First-principles data

PbSiGe$_2$ (C2/m, #12), on the lattice of SnSiGe2
functional: LDA
theoretical energy band gap: 0.00 eV

Ru$_2$MnTa (P4/mmm, #123)
functional: HSE06
theoretical energy band gap: 0.00 eV

Au$_2$CaTe$_2$ (P$\bar{3}$m1, #164), on the lattice of SrAu2Te2
functional: rev-vdW-DF2
theoretical energy band gap: 0.00 eV

Rb2BaSrSb2 (P-4m2)
functional: DD-r2SCANH
theoretical energy band gap: 2.00 eV

Ni$_2$TiTaGe$_4$ (P4mm, #99), at 10 GPa
functional: HSE12s
theoretical energy band gap: 0.00 eV

InLiCs$_2$Cl$_6$ (P$\bar{3}$m1, #164)
functional: DD-RSH-CAM
theoretical energy band gap: 7.19 eV

GaBaH$_5$ (P2$_1$, #4)
functional: evGW0@r2SCAN
theoretical energy band gap: 5.34 eV

Bi$_2$Mg$_2$Sr (I4/mmm, #139)
functional: MN15
theoretical energy band gap: 1.11 eV

Zn$_2$MgO$_3$ (Immm, #71)
functional: r2SCAN
theoretical energy band gap: 2.41 eV
experiment: Zn2MgO3 (alloy, P63mc): band gap = 3.99 eV (film, optical transmission)

AlKS$_2$ (I$\bar{4}$m2, #119)
functional: WC
theoretical energy band gap: 2.49 eV

SnO$_2$ (Pbca, #61)
functional: HSE12
theoretical energy band gap: 3.62 eV
experiment: SnO2 (P42/mnm): band gap = 3.5 eV (approximate)

β-Co$_2$As$_2$O$_7$ (C2/m, #12), at 10 GPa
functional: PBEsol
theoretical energy band gap: 0.00 eV

ordered GaP$_{0.25}$As$_{0.5}$Sb$_{0.25}$ (P$\bar{4}$2m, #111)
functional: HISS
theoretical energy band gap: 1.18 eV

PbSnAlLiO$_6$ (R3, #146)
functional: HSE12+SOC
theoretical energy band gap: 3.09 eV

weberite-type TaLa$_3$O$_7$, +0.5% uniaxial strain along [100]
functional: evGW0@r2SCAN
theoretical energy band gap: 5.73 eV
experiment: unstrained TaLa3O7 (orthorhombic weberite, Cmcm): band gap = 4.6 eV

1T-NbS$_2$
functional: HISS+SOC
theoretical energy band gap: 0.00 eV
experiment: NbS2 (phase not stated): band gap = 0 eV (a metal, no gap)

BN (F$\bar{4}$3m, #216), -1% uniaxial strain along [111]
functional: PBEsol+D3(BJ)
theoretical energy band gap: 4.29 eV
experiment: unstrained BN (cubic, F-43m): band gap = 6.36 eV (indirect)

Al$_5$In$_2$N$_4$As$_3$ (Cm, #8), on the lattice of In2Ga5N4As3
functional: r2SCAN
theoretical energy band gap: 0.00 eV

Ga$_2$InPAs$_2$ (Cm, #8)
functional: HISS
theoretical energy band gap: 1.55 eV

InAl3P4 (Pmm2)
functional: HSE06
theoretical energy band gap: 2.17 eV

InPd$_6$Sb (P$\bar{6}$m2, #187)
functional: M06-SX
theoretical energy band gap: 0.00 eV

In3Ga2As4Sb (R3m)
functional: AK13
theoretical energy band gap: 0.00 eV

CdHg$_2$Te$_3$ (Imm2, #44)
functional: r2SCAN
remark: doubtful: the gap is so narrow that the bands may be crossed or inverted
theoretical energy band gap: 0.02 eV

TiSiSb (P4/nmm, #129)
functional: mBEEF
theoretical energy band gap: 0.00 eV

MgPb$_4$S$_3$Se$_2$ (I4mm, #107), on the lattice of Pb4CdS3Se2
functional: HSE06
theoretical energy band gap: 1.25 eV

BiInS$_2$ (P2/c, #13), on the lattice of AlBiS2
functional: HSE06
theoretical energy band gap: 0.00 eV

CoMo$_2$ (I4/mcm, #140), on the lattice of Ta2Co
functional: rVV10
theoretical energy band gap: 0.00 eV

AlCu$_2$Ta (Cmmm, #65)
functional: r2SCAN+rVV10
theoretical energy band gap: 0.00 eV

RbRhS2 (P-3m1)
functional: r2SCANh
theoretical energy band gap: 2.06 eV

NaCl-type AlSb
functional: HSE06
theoretical energy band gap: 0.00 eV
experiment: AlSb (zincblende, F-43m): band gap = 1.63 eV

GeSi$_6$C$_7$ (R3m, #160)
functional: r2SCAN
theoretical energy band gap: 2.04 eV

ZrPd2O6 (P-31m), -0.5% uniaxial strain along [1-100]
functional: HSE06
remark: doubtful: the k-points may have missed a band edge, or a crossing of bands
theoretical energy band gap: 2.75 eV